DFT results

MgZn3C4N8 in No. 166 | r2SCAN meta-GGA | elastic constant C33 418.0 GPa | elastic constant C44 8.92 GPa | Poisson's ratio (Hill average) 0.375
SrFe2O6 in P63/mcm | PBEsol+U (remark: not the ground state) | volume 12.3 Å³ per atom
ScSe4 in No. 124 | r2SCAN meta-GGA | density 4.943 g/cm³ | mean distance to the nearest neighbour 2.489 Å | lattice constant a 5.799 Å | lattice constant c 7.209 Å | mean distance from the Se site to its 7 nearest neighbours 2.944 Å
CuHgAlSe3 in No. 8 | MS2 | volume 23.7 Å³ per atom
NaInAs in C2/m | HSE06 hybrid DFT | computed band gap 0.72 eV
HfWO4 in No. 113 | mBEEF | computed band gap 0.00 eV
Nb8CuNi3Al12 in No. 166 | DFT (PBEsol) | computed band gap 0.00 eV
moganite (SiO2), biaxial ε_∥ = -0.8%, (010) plane | DFT (PBEsol) | volume 12.8 Å³ per atom; vs observed: unstrained SiO2 (C2/c): volume = 12.67 Å³/atom (298 K, diffraction)
Cs2Sr2STe2 in No. 12 | r2SCAN meta-GGA | density 3.677 g/cm³ | mean distance to the nearest neighbour 3.149 Å | lattice constant a 16.74 Å | lattice constant b 5.160 Å | lattice constant c 8.942 Å | β of the conventional cell 121.6 °
Hf2Mn3Co in No. 166 | r2SCAN meta-GGA | magnetic moment 1.07 μB per atom
WMo2O8 in No. 164 | mTASK | reflectance at 589 nm 26.63 % | refractive index at 589 nm 1.240 | extinction coefficient at 589 nm 1.320 | refractive index at 193 nm 1.529 | extinction coefficient at 193 nm 0.926
Sn3SeTe2 in No. 139 | PET-MAD-S 1.6 (machine-learned potential) | formation energy -0.31 eV per atom